Computed values

According to r²SCAN+rVV10, tungsten pentafluoride (WF5) (#15) has a lattice constant a of 9.355 Å, a lattice constant b of 4.926 Å, a lattice constant c of 7.545 Å, a density of 5.859 g/cm³, a mean distance to the nearest neighbour of 1.878 Å and a β of the conventional cell of 114.6 °.

At the r2SCAN level, Ti2Rh2Co3Ni (#69) (uniaxially strained by -1.2% along [001]) shows a lattice constant a of 7.252 Å, a lattice constant b of 7.338 Å, a lattice constant c of 7.275 Å, a density of 9.215 g/cm³, a mean distance to the nearest neighbour of 2.568 Å and a shortest distance from Co to its first shell of neighbours of 2.568 Å.

According to HSE06, MgAl4As4Se (#160) has a lattice constant a of 4.039 Å, a lattice constant c of 50.02 Å, a density of 3.602 g/cm³ and a mean distance to the nearest neighbour of 2.464 Å.

According to r2SCAN, La2InGa3Al4 (#38) (uniaxially strained by -1.6% along [001]) has a lattice constant a of 6.231 Å, a lattice constant b of 6.192 Å, a lattice constant c of 11.00 Å, a density of 5.555 g/cm³, a mean distance to the nearest neighbour of 2.729 Å and a shortest distance from In to its first shell of neighbours of 2.663 Å.

As measured, LiAlO2 (phase not stated) has a density of 2.554 g/cm³. According to HSE06, LiAlO2 (I-42d) has a lattice constant a of 4.403 Å, a lattice constant c of 8.316 Å, a density of 2.715 g/cm³ and a mean distance to the nearest neighbour of 1.822 Å.

According to r2SCAN, Hg5Se2Te3 (R3m) has a lattice constant a of 4.543 Å, a lattice constant c of 55.52 Å, a density of 7.750 g/cm³, a mean distance to the nearest neighbour of 2.755 Å, a shortest distance from Se to its first shell of neighbours of 2.670 Å and a longest distance from Se to its first shell of neighbours of 2.737 Å.

According to r2SCAN, AuGeAs2 (#12) (under 20 GPa) has a lattice constant a of 10.86 Å, a lattice constant b of 3.515 Å, a lattice constant c of 3.771 Å, a density of 10.33 g/cm³, a mean distance to the nearest neighbour of 2.479 Å and a shortest distance from Ge to its first shell of neighbours of 2.578 Å.

When unstrained Ba2ZrO4 (I4/mmm) is measured, a = 4.205, c = 13.587 Å (diffraction). According to r2SCAN, K2NiF4-type Ba2ZrO4 ((001) in-plane biaxial strain of -4.5%) has a lattice constant a of 4.007 Å, a lattice constant c of 13.94 Å, a density of 6.377 g/cm³, a mean distance to the nearest neighbour of 2.254 Å, a shortest distance from Zr to its first shell of neighbours of 2.004 Å and a longest distance from Zr to its first shell of neighbours of 2.174 Å.